Calculated properties

We ran MACE-MPA-0+D3(BJ) (machine-learned potential) on MgIn2SeSTe2 (P1) (P1 order with 67% unlike pairs) and found that its volume is 31 Å^3/atom.
When Pb4Sn2S3Se3 (Cm) is calculated with DFT-r2SCAN, the volume is 28 Å^3/atom.
When tetragonal AgCu (No. 123) is calculated with DFT-r2SCAN, the volume is 14 Å^3/atom.
When rhombohedral KLuO₂ (No. 166) is calculated with DFT-r2SCAN, the volume is 15 Å^3/atom.
We ran DFT-r2SCAN on orthorhombic BaYNaTe₃ (No. 63) and found that its volume is 34 Å^3/atom.
When rhombohedral InGa₄PAs₄ (No. 160) (at 6 GPa) is calculated with DFT-HSE06, the volume is 22 Å^3/atom.
We ran LAK on A-La₂O₃ ([11-20] axis strained uniaxially by -1%) and found that its volume is 17 Å^3/atom. When unstrained La2O3 (Ia-3) is measured, the volume is 18.62 Å³/atom (diffraction).
We ran PET-OMat-S (machine-learned potential) on orthorhombic Ni₂CuAl (No. 59) and found that its volume is 12 Å^3/atom.